c-BP | GFN1-xTB (tight binding) | average volume per atom 12.0 Å3/atom; vs experimental value: volume 11.68 Å³/atom (diffraction)
AgTi [P3̄m1] | PET-OMAD-S (machine-learned potential) | ΔEf 0.02 eV atom⁻¹; vs experimental value: AgTi (P4/nmm): formation enthalpy -3.199 kJ/mol, or -0.01658 eV/atom (powder, direct synthesis calorimetry)